DFT results

formula & space group & case & functional & cell volume per atom [Å³/atom] & expt. \\
\hline
Bi7AsS12 & Pm & - & rVV10 & 26 & - \\
Y2VPt3 & R-3m & - & r²SCAN & 19 & - \\
Cd$_{3}$Zn$_{4}$Se$_{7}$ & R3m & -2% isotropic strain within the (0001) plane & r2SCAN+D4 & 24 & - \\
CoNiGa$_{2}$ & P4/mmm & - & r²SCAN & 12 & - \\
LaZrCo2Si2 & P-3m1 & - & HSE12s+SOC & 18 & - \\
CaPtTe & I4$_{1}$md & - & PET-OMat-S (machine-learned potential) & 25 & - \\
wurtzite CdS & P63mc & -1% uniaxial strain along [1-100] & Stillinger-Weber (force field) & 25 & unstrained CdS (P63mc): volume 25.12 Å³/atom (diffraction) \\
Pb6SeSTe4 & C2/m & - & PET-MAD-S 1.6 (machine-learned potential) & 33 & - \\
KLiBe2As2 & P-3m1 & - & PET-MAD-S 1.6 (machine-learned potential) & 19 & - \\
Cd$_{2}$C & Fm$\bar{3}$m & - & MACE-MPA-0 (machine-learned potential) & 17 & - \\
K$_{2}$Li$_{2}$TiS$_{4}$ & C222 & - & GGA-PBEsol & 23 & - \\
Sn2TiS3Se3 & P3m1 & at 2 GPa & LDA & 21 & - \\